We ran DFT (r2SCAN) on double perovskite ZnUBa₂O₆ (+4.5% biaxial strain in the (001) plane) and found that its volume is 15.5 Å³ per atom.

We ran EAM (force field) on Ta2Ni7 in C2/m and found that its shear modulus (Hill average) is 53.38 GPa, its Young's modulus (Hill average) is 144.6 GPa, its Poisson's ratio (Hill average) is 0.355, its longitudinal speed of sound in a polycrystal is 4.456 km/s, its transverse speed of sound in a polycrystal is 2.114 km/s and its elastic Debye temperature is 309.8 K.

When C₄H₁₀Se in P2₁, monoclinic (at 4 GPa) is calculated with DFT (LDA), the theoretical band gap is 3.59 eV.

When cesium potassium indium fluoride (CsKIn₂F₆) in R3, rhombohedral is calculated with DFT (r2SCAN), the hole mass (harmonic mean over directions) is 1.851 m_e.

When MgAg2SnTe4 in Aem2 is calculated with SCAN (remark: doubtful: it includes the strain energy of another functional's geometry), the energy relative to the I-4 order is 4.438 meV/atom.

We ran MS2 on VNaCsF₂Br₄ in I-4m2, tetragonal (remark: doubtful: it includes the strain energy of another functional's geometry) and found that its energy of formation is -1.86 eV per atom.

When zirconium scandium sulfide (Zr₃ScS₄) in Pm-3m, cubic is calculated with optPBE-vdW, the density of states within about 0.4 eV of the Fermi level is 0.700 states/eV per atom.

When 2H-TaTe₂ is calculated with r2SCAN+D3(BJ), the density of states within about 0.2 eV of the Fermi level is 0.889 states/eV per atom.

We ran SCAN on NaCl-type YSe and found that its volume is 23.8 Å³ per atom. Experiment gives it a volume of 23.76 Å³/atom (diffraction).

When Na₆O₂ClBr in Cmmm, orthorhombic is calculated with hybrid DFT (HSE06), the theoretical smallest direct gap is 3.409 eV.

When LiH₂OCl in Pmma, orthorhombic is calculated with DFT-PBEsol, the shear modulus (Hill average) is 15.88 GPa, the Young's modulus (Hill average) is 40.69 GPa, the Poisson's ratio (Hill average) is 0.282, the longitudinal speed of sound in a polycrystal is 5.319 km/s and the transverse speed of sound in a polycrystal is 2.933 km/s.

When TaNb4 in C2/m is calculated with DFT (r2SCAN), the mean distance from the Ta site to its 14 nearest neighbours is 3.044 Å.

When intermetallic Hf₈CoPd₃ in P4/mmm, tetragonal is calculated with DFT-PBEsol, the net moment is 0.03 μB per atom.

We ran DFT (r2SCAN) on PbSbSe₂I in C2/m, monoclinic (at 1.5 GPa) and found that its theoretical band gap is 0.97 eV.

We ran non-SCC DFTB+LJ (tight binding) on C₂₀H₁₄N₂ in P-1, triclinic and found that its theoretical smallest direct gap is 1.993 eV.

When yttrium copper arsenide (Y₂Cu₄As₅) in I4/mmm, tetragonal is calculated with hybrid DFT (HSE06), the volume is 17.8 Å³ per atom.